{"compound": "L10 PdNi", "method": "SevenNet-l3i5 (machine-learned potential)", "total-energy difference E − E(ordered R-3m) [meV/atom]": -45.85}
{"compound": "CsKPdBr4", "space_group": "Pmmm", "method": "DFT-LDA", "calculated minimum direct band gap [eV]": 1.179}
{"compound": "tetragonal Na2SrGeS4", "space_group": "#121", "method": "HSE06@PBE", "calculated band gap [eV]": 3.6, "experiment": "Na2SrGeS4 (trigonal): band gap 3.8 eV"}
{"compound": "cubic Cu", "space_group": "#229", "method": "GGA-PBE", "mean density of states in a window of roughly ±0.2 eV centred on E_F [states/eV per atom]": 0.309, "average band velocity magnitude at E_F [10⁵ m/s]": 10.80}
{"compound": "B2 VFe", "method": "DFT-LDA", "bulk elastic modulus [GPa]": 264, "experiment": "bulk modulus 176 GPa (ultrasonic pulse-echo)"}
{"compound": "monoclinic Ni3Sn2Bi2", "space_group": "#12", "method": "WC", "mean density of states in a window of roughly ±0.2 eV centred on E_F [states/eV per atom]": 0.482}
{"compound": "KNbO3", "space_group": "Pm-3m", "system": "+1% biaxial strain in the (001) plane", "method": "GGA-PBE", "calculated band gap [eV]": 1.5}
{"compound": "rhombohedral ordered AlAs0.5Sb0.5", "space_group": "#160", "method": "GGA-PBEsol", "bulk elastic modulus [GPa]": 61}
{"compound": "tetragonal ordered Sc0.5Al0.5N", "space_group": "#123", "system": "uniaxial [100] strain of -2%", "method": "RPBE", "atomic volume [Å^3/atom]": 10}
{"compound": "trigonal Pb2Hg4S3Te3", "space_group": "#156", "method": "PET-MAD-S 1.6 (machine-learned potential)", "remark": "without LO-TO splitting", "maximum zone-center phonon frequency (no LO-TO splitting) [cm⁻¹]": 249}
{"compound": "trigonal Ta5MoC6", "space_group": "#164", "method": "PET-MAD-S 1.6 (machine-learned potential)", "E_form [eV per atom]": -0.6}
{"compound": "trigonal ordered GaTe0.25Se0.75", "space_group": "#156", "method": "SevenNet-0+D3(BJ) (machine-learned potential)", "G_VRH [GPa]": 14.39, "Young's modulus E in the Hill approximation [GPa]": 37.00, "elastic stiffness c11 [GPa]": 66.12, "elastic stiffness c12 [GPa]": 24.94, "elastic stiffness c13 [GPa]": 12.13, "elastic stiffness c33 [GPa]": 40.16}
{"compound": "trigonal BeZnS2", "space_group": "#156", "method": "GGA-PBE", "direction-averaged hole mass m_h (harmonic mean) [m0]": 0.563, "G_VRH [GPa]": 43.06, "Young's modulus E in the Hill approximation [GPa]": 109.2, "elastic stiffness c11 [GPa]": 133.2, "elastic stiffness c12 [GPa]": 51.06}
{"compound": "tetragonal RuPt2Ni", "space_group": "#123", "system": "uniaxial [110] strain of -3.6%", "method": "GGA-PBE", "lowest optical phonon frequency at Γ (imaginary shown as negative) [cm⁻¹]": 101.4}
{"compound": "NiClI", "space_group": "R3m", "method": "PBE+D3(BJ)", "magnetization M [μB/atom]": 0.7}
{"compound": "HfSnO4", "system": "sheet", "method": "GGA-PBEsol", "electron affinity [eV]": 5.3}
{"compound": "2H-Ge", "system": "ε_biax = +0.75% in the (0001) plane", "method": "GGA-PBE", "lowest optical phonon frequency at Γ (imaginary shown as negative) [cm⁻¹]": 52.49}
{"compound": "monoclinic ordered Mg0.5Zn0.5O", "space_group": "#8", "system": "P3m1 atomic arrangement", "method": "HSE06 hybrid DFT", "remark": "doubtful: it includes the strain energy of another functional's geometry", "total-energy difference E − E(ordered Pm) [meV/atom]": -0.904}
{"compound": "trigonal MoSiC2", "space_group": "#156", "system": "ε_biax = +1.6% in the (0001) plane", "method": "PET-OMat-S (machine-learned potential)", "elastic strain energy [meV/atom]": 6.155, "average in-plane normal stress (+ tensile, − compressive) [GPa]": 5.005}
{"compound": "rhombohedral ordered SnS0.5Se0.5", "space_group": "#166", "method": "GGA-PBEsol", "calculated density [g cm⁻³]": 5.793, "nearest-neighbor distance averaged over all atoms [Å]": 2.913, "lattice parameter a [Å]": 4.136, "c lattice constant [Å]": 40.46, "mean distance d_avg of the 6 nearest atoms from the Sn site [Å]": 2.923}
{"compound": "rhombohedral Mg2AsCl", "space_group": "#160", "method": "PBE+D3(BJ)", "remark": "doubtful", "elastic stiffness c44 [GPa]": 11.16, "Poisson's ratio (Voigt–Reuss–Hill average)": 0.391}
{"compound": "monoclinic ordered Mg0.5Zn0.5Cl2", "space_group": "#12", "method": "r2SCAN+D4", "calculated band gap [eV]": 5.1}
{"compound": "orthorhombic Sr2CaPb3O9", "space_group": "#65", "method": "DFT-LDA", "E_form [eV per atom]": -1.9}
{"compound": "rhombohedral ScInSe2Te", "space_group": "#160", "method": "PBE+D3(BJ)", "E_form [eV per atom]": -0.9}
{"compound": "monoclinic Mo4S4SeTe3", "space_group": "#6", "method": "r2SCAN+D3(BJ)", "smallest first-neighbour distance of selenium [Å]": 2.539, "first-shell Se bond distance (max.) [Å]": 2.545}
{"compound": "MgAg", "space_group": "Pm-3m", "system": "on the lattice of YAg", "method": "r2SCAN meta-GGA", "mean density of states in a window of roughly ±0.2 eV centred on E_F [states/eV per atom]": 0.320, "average band velocity magnitude at E_F [10⁵ m/s]": 13.24, "G_VRH [GPa]": 11.68, "Young's modulus E in the Hill approximation [GPa]": 26.50, "elastic stiffness c11 [GPa]": 18.85, "elastic stiffness c12 [GPa]": 8.68}
{"compound": "tetragonal Ba2FeNbO6", "space_group": "#123", "system": "at 7.5 GPa", "method": "DFT-LDA", "magnetization M [μB/atom]": 0.4}
{"compound": "PbGe2ZrTe5", "space_group": "P3m1", "method": "DFT-LDA", "remark": "doubtful: it includes the strain energy of another functional's geometry", "E_form [eV per atom]": -0.3}
{"compound": "tetragonal MgV2O4", "space_group": "#141", "system": "ε_biax = -0.5% in the (001) plane", "method": "GGA-PBEsol", "mean density of states in a window of roughly ±0.4 eV centred on E_F [states/eV per atom]": 0.612, "elastic strain energy [meV/atom]": 0.274, "average in-plane normal stress (+ tensile, − compressive) [GPa]": -1.089}
{"compound": "monoclinic GeSn2SiO8", "space_group": "#12", "method": "MACE-MPA-0 (machine-learned potential)", "G_VRH [GPa]": 115.2, "Young's modulus E in the Hill approximation [GPa]": 291.3, "Poisson's ratio (Voigt–Reuss–Hill average)": 0.264, "v_L (polycrystal) [km/s]": 7.705, "transverse wave speed c_T in a polycrystalline solid [km/s]": 4.360, "Debye characteristic temperature from elastic data [K]": 656.3}
{"compound": "TiS2", "system": "two-dimensional structure", "method": "HSE06 hybrid DFT", "calculated minimum direct band gap [eV]": 1.087}
{"compound": "clinopyroxene CaCoSi2O6", "system": "uniaxial [010] strain of +1%", "method": "GGA-PBEsol", "atomic volume [Å^3/atom]": 11, "experiment": "unstrained CaCoSi2O6 (C2/c): volume 11.09 Å³/atom (diffraction)"}